Calculated properties

PBE predicts that R8 Ge in R-3, rhombohedral has a volume of 21.6 Å³/atom. When Ge (Fd-3m) is measured, the volume is 22.64 Å³/atom (298 K, diffraction). PET-OMAD-S (machine-learned potential) predicts that α-CTa2 in P-3m1 has a volume of 13.6 Å³/atom. In experiments on CTa2 (P-3m1), the volume is 13.77 Å³/atom (293 K, diffraction). LDA gives Hf3Ti2MoN6 (hafnium titanium molybdenum nitride) in P-62m, hexagonal a volume of 10.1 Å³/atom. PBEsol gives In2Al4As3P3 in P3m1, trigonal a volume of 23.2 Å³/atom. LDA gives Si3Ge5 in P-43m a volume of 20.9 Å³/atom. PET-OMat-S (machine-learned potential) gives VMoN2 (vanadium molybdenum nitride) in P-3m1, trigonal a volume of 9.4 Å³/atom. MACE-MPA-0 (machine-learned potential) predicts that WIrO4 (tungsten iridium oxide) in Cmmm, orthorhombic (remark: doubtful: it relaxed to a cell whose proportions differ from the given one's by over 8%) has a volume of 11.7 Å³/atom. LDA gives Zr3Ti3NiAl2 in Amm2 a volume of 17.3 Å³/atom. PBE gives SrPbRuFeO6 in F-43m, cubic a volume of 12.5 Å³/atom. LDA predicts that Sn7Si (tin silicide) in I-42m, tetragonal has a volume of 25.4 Å³/atom. PET-OMAD-S (machine-learned potential) gives PdNiSi2 (palladium nickel silicide) in Pmn2_1, orthorhombic a volume of 13.3 Å³/atom. MACE-MPA-0+D3(BJ) (machine-learned potential) gives GaAl2PAs2 in Cm, monoclinic a volume of 21.9 Å³/atom. vdW-DF-cx gives PdNb2S6 (palladium niobium sulfide) in C2/m, monoclinic a volume of 18.8 Å³/atom. PET-MAD-S 1.6 (machine-learned potential) predicts that Cd3S2Se in C2/m, monoclinic has a volume of 21.1 Å³/atom. PET-OMAD-S (machine-learned potential) predicts that SnGeSi in C2/m has a volume of 25.2 Å³/atom. PBE gives tetragonal BaFe2As2 in I4/mmm (remark: doubtful) a volume of 20.0 Å³/atom. Measurements on it find a volume of 20.43 Å³/atom (293 K, diffraction). MACE-MPA-0 (machine-learned potential) predicts that rock-salt RbBr has a volume of 42.8 Å³/atom. Experimentally, RbBr (Fm-3m) has a volume of 40.65 Å³/atom (diffraction). PBE gives face-centered cubic Li a volume of 20.2 Å³/atom. In experiments on Li (Fm-3m), the volume is 21.35 Å³/atom (diffraction). PBEsol predicts that Mg3ZnSe4 (magnesium zinc selenide) in Cmmm, orthorhombic has a volume of 19.8 Å³/atom. PBE+D3(BJ) gives BiSbSeTe2 in C2/m, monoclinic a volume of 30.6 Å³/atom. PBEsol gives 6H-ZnS in P63mc a volume of 19.2 Å³/atom. As measured, ZnS (8-layer polytype, P63mc) has a volume of 19.71 Å³/atom (diffraction). PBE predicts that beta-Li2SO4 in P2_1/c, monoclinic has a volume of 12.1 Å³/atom. Experiment gives Li2SO4 (P21/c) a volume of 11.70 Å³/atom (diffraction). PBE+D2 predicts that YAl3N4 in Pmmm has a volume of 10.2 Å³/atom. PBEsol gives KLiTaNbO6 in F-43m, cubic a volume of 12.4 Å³/atom.